{"formula": "Ba3MoO6", "sg": "#12", "case": "ε_biax = +1.5% in the (001) plane, all other strains zero", "xc": "HISS+SOC", "theoretical E_g [eV]": 4.02}
{"formula": "H2InCl5", "sg": "#1", "xc": "M11", "theoretical E_g [eV]": 10.12}
{"formula": "TiGe2O6", "sg": "P-31m", "case": "on the lattice of ZrGe2O6", "xc": "LDA", "theoretical E_g [eV]": 1.86}
{"formula": "chalcopyrite LiGaSe2", "xc": "HISS", "theoretical E_g [eV]": 3.60, "expt.": "band gap = 3.3 eV (powder, diffuse reflectance)"}
{"formula": "Cs2H2SSe", "sg": "#1", "xc": "HSE06", "theoretical E_g [eV]": 3.89}
{"formula": "TiPtAl", "sg": "#194", "xc": "r²SCAN+SOC", "theoretical E_g [eV]": 0.00}
{"formula": "Zr4Te7Se", "sg": "P3m1", "xc": "LDA", "theoretical E_g [eV]": 0.00}
{"formula": "CaZnGa2Al", "sg": "#119", "case": "biaxially strained by -1.5% in the (001) plane", "xc": "HSE06", "theoretical E_g [eV]": 0.00}
{"formula": "hexagonal HgO", "case": "ε_biax = +4.5% in the (11-20) plane, all other strains zero", "xc": "BLYP+D3(BJ)", "theoretical E_g [eV]": 1.42, "expt.": "unstrained HgO (Pnma): band gap = 2.19 eV (powder, photoconductivity)"}
{"formula": "rock salt BaO", "sg": "#225", "case": "uniaxial strain ε = +2.4% along [001]", "xc": "PBEsol+SOC", "theoretical E_g [eV]": 1.75, "expt.": "unstrained BaO (Fm-3m): band gap = 4.2 eV (single crystal)"}
{"formula": "Rb2Cd2SnTe4", "sg": "#12", "case": "at the lattice parameters of Cs2Cd2SnTe4", "xc": "mTASK", "theoretical E_g [eV]": 1.61}
{"formula": "RhAl5", "sg": "#189", "xc": "PBEsol", "theoretical E_g [eV]": 0.00}
{"formula": "Ti2MoC", "sg": "#12", "case": "at the lattice parameters of Ti2NbC", "xc": "rev-vdW-DF2", "theoretical E_g [eV]": 0.00}
{"formula": "SnSTe", "sg": "#24", "case": "-3% strain along the [100] axis, no transverse cell relaxation", "xc": "HSE06", "theoretical E_g [eV]": 1.76}
{"formula": "FeP2", "sg": "#71", "xc": "r2SCAN", "remark": "doubtful: it relaxed to a cell whose proportions differ from the given one's by over 8%", "theoretical E_g [eV]": 0.00, "expt.": "FeP2 (Pnnm): band gap = 0.37 eV"}
{"formula": "ZnCdO2", "sg": "#123", "case": "uniaxial strain ε = +2.4% along [001]", "xc": "HSE06", "remark": "doubtful", "theoretical E_g [eV]": 0.87}
{"formula": "Mg2VO3", "sg": "Immm", "xc": "optB88-vdW", "theoretical E_g [eV]": 1.33}
{"formula": "OsPt5", "sg": "#65", "xc": "HISS", "theoretical E_g [eV]": 0.00}
{"formula": "Mn3Pd", "sg": "Pm-3m", "xc": "HISS", "theoretical E_g [eV]": 0.00}
{"formula": "wurtzite H4NF", "xc": "HSE06", "theoretical E_g [eV]": 7.85}
{"formula": "SrMg2TeO6", "sg": "#148", "xc": "GW (G0W0 from HSE06)", "theoretical E_g [eV]": 6.27}
{"formula": "CaNi2Si", "sg": "#59", "case": "at the lattice parameters of BaNi2Si", "xc": "r2SCAN", "theoretical E_g [eV]": 0.00}
{"formula": "BaMg2As2O8", "sg": "#148", "xc": "GW (G0W0 from HSE06)", "theoretical E_g [eV]": 7.19}
{"formula": "KNaTiF6", "sg": "#149", "case": "biaxially strained by +3% in the (10-10) plane", "xc": "evGW0@r²SCAN", "theoretical E_g [eV]": 11.09}